Sc₂Pd₃Pt (R-3m, no. 166) | DFT (PBEsol) (remark: without LO-TO splitting) | highest Γ-point phonon frequency 316 cm⁻¹
ordered In₀.₆Al₀.₄P₀.₄Sb₀.₆ (R3m, no. 160) | DFT (PBEsol) (remark: without LO-TO splitting) | highest Γ-point phonon frequency 402 cm⁻¹
ordered Ga₀.₈Al₀.₂P₀.₆Sb₀.₄ (R3m, no. 160), keeping the Ga₄AlAs₃Sb₂ lattice | DFT (PBEsol) (remark: without LO-TO splitting) | highest Γ-point phonon frequency 404 cm⁻¹
PbCd₅Te₆ (R3, no. 146) | DFT (LDA) (remark: without LO-TO splitting) | highest Γ-point phonon frequency 161 cm⁻¹
YIn2ScN4 (Pm) | DFT (r2SCAN) (remark: without LO-TO splitting) | highest Γ-point phonon frequency 624 cm⁻¹
FePtAl₂ (P4/mmm, no. 123) | DFT (LDA) (remark: without LO-TO splitting) | highest Γ-point phonon frequency 465 cm⁻¹
CsRb₂AsF₆ (R3, no. 146), keeping the CsRb₂SbF₆ lattice | DFT (r2SCAN) (remark: without LO-TO splitting) | highest Γ-point phonon frequency 500 cm⁻¹
Ca₆Ge₂O (Fm-3m, no. 225), keeping the Ca₆Sn₂O lattice | hybrid DFT (HSE06) (remark: without LO-TO splitting) | highest Γ-point phonon frequency 315 cm⁻¹
hafnium oxide (C2/m, no. 12) | AM05 (remark: without LO-TO splitting) | highest Γ-point phonon frequency 790 cm⁻¹ [lab value: HfO2 (P21/c): highest zone-centre phonon = 773 cm⁻¹ (Raman scattering)]
In₄NAs₃ (Amm2, no. 38), -2.25% biaxial strain parallel to (001) | DFT (r2SCAN) (remark: without LO-TO splitting) | highest Γ-point phonon frequency 442 cm⁻¹
ScPtAs (F-43m, no. 216) | DFT (r2SCAN) (remark: without LO-TO splitting) | highest Γ-point phonon frequency 245 cm⁻¹
tetragonal strontium titanate (I4/mcm, no. 140), shear strain of +1.2% between the [110] and [001] directions | rigid-ion Morse (force field) (remark: doubtful; without LO-TO splitting) | highest Γ-point phonon frequency 859 cm⁻¹ [lab value: unstrained SrTiO3 (cubic perovskite, Pm-3m): highest zone-centre phonon = 546 cm⁻¹ (earlier experimental reports)]
Ni₃SnN (Pm-3m, no. 221), -1.5% biaxial strain parallel to (111) | HISS (remark: doubtful: the k-mesh, or the interpolation on it, may be too coarse; without LO-TO splitting) | highest Γ-point phonon frequency 579 cm⁻¹
SnPt₃S₈ (C2/m, no. 12), keeping the SnPt₃Se₈ lattice | r²SCAN+D3(BJ) (remark: without LO-TO splitting) | highest Γ-point phonon frequency 326 cm⁻¹
V₄GaGeC₂ (P-6m2, no. 187) | DFT (r2SCAN) (remark: without LO-TO splitting) | highest Γ-point phonon frequency 682 cm⁻¹
NbZn₂Ga (P4/mmm, no. 123) | hybrid DFT (HSE06) (remark: without LO-TO splitting) | highest Γ-point phonon frequency 249 cm⁻¹
Pt3Si2 (R-3m) | hybrid DFT (HSE06) (remark: without LO-TO splitting) | highest Γ-point phonon frequency 453 cm⁻¹
ordered CsBa₀.₂₅Sr₀.₇₅Bi (I-42m, no. 121), +1.6% biaxial strain parallel to (001) | PET-OMat-S (machine-learned potential) (remark: without LO-TO splitting) | highest Γ-point phonon frequency 122 cm⁻¹
NaInS₂ (P-3m1, no. 164) | PET-MAD-S 1.6 (machine-learned potential) (remark: without LO-TO splitting) | highest Γ-point phonon frequency 287 cm⁻¹ [lab value: NaInS2 (rhombohedral layered, R-3m): highest zone-centre phonon = 293 cm⁻¹ (film, 300 K, Raman)]
AuInSe2 (R-3m) | DFT (PBEsol) (remark: without LO-TO splitting) | highest Γ-point phonon frequency 256 cm⁻¹
alpha-lithium boron nitride, under 10 GPa | PET-OMat-S (machine-learned potential) (remark: without LO-TO splitting) | highest Γ-point phonon frequency 1763 cm⁻¹
NbRuCo₂ (P4/mmm, no. 123) | DFT (PBEsol) (remark: without LO-TO splitting) | highest Γ-point phonon frequency 239 cm⁻¹
ZrVRu2 (P4/mmm) | DFT (PBEsol) (remark: without LO-TO splitting) | highest Γ-point phonon frequency 296 cm⁻¹
K₂ScSbTe₃S (Pm, no. 6), under uniaxial strain of +2.4% in the [001] direction, other dimensions fixed | DFT (PBEsol) (remark: without LO-TO splitting) | highest Γ-point phonon frequency 242 cm⁻¹